When cubic MnRuAuAl in F-43m is calculated with r2SCAN+SOC, the net spin moment is 1.22 μB/atom.
We ran HSEsol on CrFe4Pt in F-43m and found that its net spin moment is 2.71 μB/atom.
We ran AM05 on HfZrMn4 in F-43m (+0.5% uniaxial strain along [110]) and found that its net spin moment is 0.46 μB/atom.
When monoclinic Gd3YO4F4 in Cm is calculated with HSE06, the net spin moment is 1.75 μB/atom.
We ran rMS-RPBEl on orthorhombic IrCrO4 in Cmmm and found that its net spin moment is 0.27 μB/atom.
We ran HSE06 on triclinic CoRhIn2O8 in P-1 and found that its net spin moment is 0.33 μB/atom.
We ran r²SCAN on trigonal MoMn3Ge2C2 in P3m1 and found that its net spin moment is 0.77 μB/atom.
We ran WC on Ca3Ni2O5 in Immm and found that its net spin moment is 0.07 μB/atom.
When rhombohedral MoCl3 in R-3c is calculated with PBEsol, the net spin moment is 0.00 μB/atom.
When orthorhombic GdCoGe3 in Fmm2 is calculated with v2-sregTM, the net spin moment is 1.38 μB/atom.
We ran SOGGA on tetragonal CoPd3 in P4/mmm ((001) plane strained biaxially by -2%) and found that its net spin moment is 0.68 μB/atom. Experiment gives unstrained CoPd3 (alloy, Fm-3m) a saturation moment per atom of 0.85 μB (magnetic induction).
We ran PBEsol on cubic IrNiCuAl in F-43m (lattice parameters set to IrPtCuAl values) and found that its net spin moment is 0.00 μB/atom.